Simulation summary

Task: estimate the r2SCAN result for CeNi5Sn (P63/mmc).
Answer: average volume per atom 14.2 A^3/atom
Experiment gives CeNi5Sn (P63/mmc) a volume of 14.68 Å³/atom (diffraction).

Q: What does r2SCAN give for MgAgIn (P-6m2)?
A: The average volume per atom is 20.8 A^3/atom.

Q: What does r²SCAN+U give for Cr<sub>2</sub>O<sub>24</sub>P<sub>6</sub>SnV<sub>3</sub> (P1)?
A: The average volume per atom is 12.2 A^3/atom.

Q: What does r2SCAN give for Cs2SrZn3F12 (R-3m)?
A: The average volume per atom is 16.1 A^3/atom.

Task: estimate the r²SCAN+U result for BrF<sub>6</sub>K<sub>3</sub>Ni (P4/mbm).
Answer: average volume per atom 18.4 A^3/atom

Q: What does r2SCAN give for C<sub>6</sub>FeKLaN<sub>6</sub> (P-31c)?
A: The average volume per atom is 18.2 A^3/atom.
When it is measured, the volume is 18.24 Å³/atom (150 K, diffraction).

Q: What does r2SCAN give for the Ta-Pd-Au compound TaPd<sub>8</sub>Au<sub>2</sub> (C2/m)?
A: The average volume per atom is 15.5 A^3/atom.

Q: What does r2SCAN give for Ba2Mg3Zn2 (C2/m)?
A: The average volume per atom is 29.7 A^3/atom.

Task: estimate the r2SCAN result for the yttrium zirconium oxide YZrO<sub>3</sub> (C2).
Answer: average volume per atom 13.8 A^3/atom

Q: What does r²SCAN+rVV10 give for HNbTe<sub>2</sub> (R3m)?
A: The average volume per atom is 20.6 A^3/atom.

Task: estimate the r2SCAN result for the Nb-W-Cr compound Nb<sub>3</sub>W<sub>4</sub>Cr (P4/mmm).
Answer: average volume per atom 16.1 A^3/atom

Task: estimate the r²SCAN+rVV10 result for ordered Rb<sub>0.5</sub>K<sub>1.5</sub>NaBi (P3m1).
Answer: average volume per atom 39.7 A^3/atom

Q: What does r2SCAN give for Ba4Pd3ThO12 (R-3m)?
A: The average volume per atom is 15.2 A^3/atom.

Task: estimate the r2SCAN result for BaPd4In6 (I-42m).
Answer: average volume per atom 23.0 A^3/atom

Q: What does r2SCAN give for CsGdZnO3 (Cmcm)?
A: The average volume per atom is 18.6 A^3/atom.

Q: What does r²SCAN+U give for AcCoO<sub>6</sub>Sb (C2)?
A: The average volume per atom is 13.6 A^3/atom.